Calculated properties

[r2SCAN] triclinic Ti2ZrHfSi4 in #2, substitutional In on the Si site (next to 1 Hf, 2 Si, 4 Ti and 2 Zr), 1 in 16: electronic density of states near the Fermi level (within about 0.4 eV) = 0.363 states/eV per atom
[PW91] Sb4S3Te3, sheet (remark: doubtful): ionization energy = 5.91 eV
[r2SCAN] orthorhombic barium bromide: volume = 34.5 Å^3/atom [measured: volume = 33.90 Å³/atom (diffraction)]
[HSE06@PBE] tetragonal AlGa2P2As in #119: theoretical minimum direct band gap = 2.243 eV
[PBEsol] hexagonal NbTaN2(11-20) slab in #187, 8.9 Å film: vacuum work function = 4.06 eV
[PBE] AlInP2, slab cut parallel to the (11-20) plane, about 8 Å thick ({110} on the underlying cubic axes), with N for the outermost P: ionization energy = 5.12 eV
[PBE] Sn8AuPd, slab cut parallel to the (010) plane, about 12 Å thick (on the ordered crystal's own axes), with Ge for the outermost Sn: theoretical band gap = 0.00 eV
[SevenNet-0 (machine-learned potential)] orthorhombic IrRu2HfO8 in #47, neutral O monovacancy (next to 1 Hf and 2 Ru), 24-atom cell, from the pure elements: energy of formation = 3.38 eV
[PBEsol] orthorhombic VTiSi4 in #22: volume = 13.2 Å^3/atom
[LDA] rhombohedral antimony (remark: doubtful): electronic density of states near the Fermi level (within about 0.4 eV) = 0.208 states/eV per atom
[PBE] hexagonal NiPdSi in #189: electronic density of states near the Fermi level (within about 0.4 eV) = 0.234 states/eV per atom
[MS2] orthorhombic Al8MoTi3 in #38, neutral interstitial C, 36-atom cell: electronic density of states near the Fermi level (within about 0.4 eV) = 0.519 states/eV per atom